Calculated properties

Calculations on indium gallium aluminum nitride (InGa<sub>2</sub>Al<sub>3</sub>N<sub>6</sub>) (#8) (at 8 GPa) with r²SCAN yield an electron effective mass of 0.25 electron masses. Calculations on cadmium manganese telluride (CdMnTe<sub>2</sub>) (#8) with GGA-PBEsol (remark: doubtful) yield an electron effective mass of 1.21 electron masses. Experiment gives Ba2FeMoO6 (Fm-3m) a volume of 13.13 Å³/atom (diffraction). Calculations on barium iron molybdenum oxide (P4/mmm, No. 123) (P4/mmm-ordered, unlike-pair fraction 67%) with GGA-PBEsol yield a volume of 13 Å³ per atom. Calculations on copper tin silicide (Cu<sub>6</sub>SnSi) (#25) with PET-OMAD-S (machine-learned potential) (remark: without LO-TO splitting) yield a highest zone-center phonon of 273 cm⁻¹. With SevenNet-l3i5 (machine-learned potential), we obtain for α-quartz silicon(IV) oxide (#152) (+1% uniaxial strain along [0001]) an energy relative to the unstrained cell of 0.357 meV/atom and a uniaxial stress, positive in tension of 0.856 GPa. With GGA-PBEsol, we obtain for lanthanum scandium silicide (La<sub>2</sub>Sc<sub>2</sub>Si<sub>3</sub>) (#187) a volume of 28 Å³ per atom. In the lab, Ag2HgI4 (I-4) shows a band gap of 2.45 eV (nanostructure, diffuse reflectance). Calculations on tetragonal silver tetraiodomercurate(II) with HSE06@PBE yield a calculated band gap of 2.2 eV. Calculations on Al<sub>4</sub>SbAs<sub>3</sub> (#215) (+1.5% biaxial strain in the (001) plane) with GGA-PBE yield a calculated band gap of 0.6 eV. As measured, Zr3GeO8 (I-42m) has a volume of 10.91 Å³/atom (diffraction). Calculations on Zr<sub>3</sub>GeO<sub>8</sub> (#47) with SevenNet-0 (machine-learned potential) yield a volume of 13 Å³ per atom. Calculations on CoNiSi4 (R-3m) with GGA-PBEsol yield a volume of 13 Å³ per atom. With MACE-MPA-0 (machine-learned potential), we obtain for zincblende mercury oxide a shear modulus (Hill average) of 5.23 GPa, a Young's modulus (Hill average) of 15.37 GPa, an elastic constant C11 of 83.30 GPa, an elastic constant C12 of 80.74 GPa, an elastic constant C44 of 11.98 GPa and a Poisson's ratio (Hill average) of 0.469. With optB88-vdW, we obtain for SiSn (#186) (+1% biaxial strain in the (0001) plane) (remark: without LO-TO splitting) a highest zone-center phonon of 330 cm⁻¹.